mBEEF run on Ga2Pd2PtLa (Cmmm, #65), -3.6% biaxial strain in the (010) plane, other dimensions held finished: D(E) averaged from about 0.2 eV below to about 0.2 eV above E_F = 0.417 states/eV per atom
HSE06 run on PrRbSe2 (R-3m, #166), at 0.5 GPa finished: calculated bandgap = 0.0 eV
AM05 run on AlAuV4B2 (P-6m2, #187) finished: D(E) averaged from about 0.2 eV below to about 0.2 eV above E_F = 0.469 states/eV per atom
SCAN run on TaNb2As3 (Immm), at 3 GPa finished: D(E) averaged from about 0.2 eV below to about 0.2 eV above E_F = 0.730 states/eV per atom
PET-MAD-S 1.6+D3(BJ) (machine-learned potential) run on TiAg2Cl6 (R-3, #148) (remark: without LO-TO splitting) finished: ω_max(Γ) = 318 cm-1
vdW-DF-C09 run on Cu4Ag3Pt (Pmm2, #25), +1% biaxial strain in the (100) plane finished: D(E) averaged from about 0.2 eV below to about 0.2 eV above E_F = 0.242 states/eV per atom
PBEsol run on Ac2NOCl (P3m1, #156) finished: formation energy per atom = -2.4 eV atom⁻¹
OFR2 run on DyCsO2 (R-3m, #166) (remark: doubtful: the average over energy may be far from the value at the Fermi level itself, and can even change the other way) finished: D(E) averaged from about 0.2 eV below to about 0.2 eV above E_F = 1.090 states/eV per atom
r2SCAN+rVV10 run on VMo2Se2Te4 (P3m1, #156) finished: total magnetic moment per atom = 0.1 Bohr magnetons per atom
MACE-MPA-0 (machine-learned potential) run on Ti2InN (R-3m) finished: cell volume per atom = 15 Å³ per atom
EAM (force field) run on Fe4TiMg (F-43m, #216), +1% uniaxial strain along [111] finished: cell volume per atom = 14 Å³ per atom
BEEF-vdW run on GeSi5C2 (Pm) (remark: doubtful: the k-mesh, or the interpolation on it, may be too coarse) finished: D(E) averaged from about 0.2 eV below to about 0.2 eV above E_F = 0.192 states/eV per atom
HSE06 run on TaFe4Zn (F-43m) (remark: doubtful) finished: cell volume per atom = 14 Å³ per atom
HSE06@PBE run on ordered WSe0.25Te1.75 (Pm, #6), +1.6% uniaxial strain along [100] finished: calculated bandgap = 1.1 eV
rSCAN run on hexagonal Li3Sb, +3.6% biaxial strain in the (0001) plane finished: calculated bandgap = 1.0 eV [measured: unstrained Li3Sb (α, Na3As type, P63/mmc): band gap = 1.0 eV (thermal gap, approximate)]
rev-vdW-DF2+SOC run on CrSCl (Pmmn) finished: total magnetic moment per atom = 1.0 Bohr magnetons per atom
r2SCAN run on GaCuLa (P6_3/mmc, #194) (remark: doubtful: it relaxed to a cell whose proportions differ from the given one's by over 8%) finished: minimum optical phonon frequency ω_min at the Γ point (imaginary modes negative) = 62.11 cm-1
SOGGA run on Mo3VS7Se (P3m1, #156) finished: total magnetic moment per atom = 0.1 Bohr magnetons per atom
r2SCAN run on Ir2FeCr (Pmmm, #47) (remark: doubtful: it relaxed to a cell whose proportions differ from the given one's by over 8%) finished: compression modulus = 234 GPa
HSE06 run on MnMgSTe (P4/mmm, #123) (remark: not the ground state) finished: D(E) averaged from about 0.2 eV below to about 0.2 eV above E_F = 0.040 states/eV per atom, degree of spin polarisation around E_F = 37.46 %, largest local magnetic moment (spin contribution) = 4.485 μB
PBEsol+DMFT run on Al2PdIr2MnTi2 (P-4m2, #115), +0.8% biaxial strain in the (001) plane finished: largest paramagnetic-state d-shell local moment at long times = 0.254 μB, instantaneous d-shell moment (maximum over sites) = 1.867 μB, ratio of the quasiparticle effective mass to the band mass = 1.156
r2SCAN run on Pb2VLiO6 (R3, #146) finished: formation energy per atom = -1.8 eV atom⁻¹
PBEsol run on Au3CuNi8 (P-6m2, #187), at 1.5 GPa (remark: doubtful) finished: degree of spin polarisation around E_F = -40.81 %
r2SCAN+rVV10 run on Ni2Cu2Al3 (I4mm), +1.2% biaxial strain in the (001) plane finished: cell volume per atom = 12 Å³ per atom
r2SCAN run on IrCu5 (P4/mmm) finished: cell volume per atom = 12 Å³ per atom
PBEsol run on Cu2Ni2Co (Imm2, #44) finished: calculated bandgap = 0.0 eV
PET-OMat-S (machine-learned potential) run on InN (P4_2/mnm, #136), -1% biaxial strain in the (001) plane finished: cell volume per atom = 17 Å³ per atom [measured: unstrained InN (P63mc): volume = 15.39 Å³/atom (diffraction)]
r2SCAN run on Ni3Pt4Pd (I4/mmm, #139) finished: D(E) averaged from about 0.2 eV below to about 0.2 eV above E_F = 0.861 states/eV per atom, degree of spin polarisation around E_F = -54.46 %, largest local magnetic moment (spin contribution) = 1.033 μB
r2SCAN+rVV10 run on Mo2Hf3Se9Te (P3m1, #156) finished: formation energy per atom = -1.0 eV atom⁻¹
HSE06 run on Sn4S3Se (Pmm2) finished: calculated smallest direct gap = 0.993 eV [measured: SnS0.75Se0.25 (alloy, orthorhombic, Pnma): smallest direct gap = 1.2 eV (film, UV-Vis transmission)]
HSE06 run on ordered Ga0.5Al0.5As0.75Sb0.25 (R3m, #160), on the lattice of Ga2Al2P3Sb finished: calculated smallest direct gap = 1.155 eV
BEEF-vdW run on PtLaSbO6 (P-31c, #163) finished: cell volume per atom = 14 Å³ per atom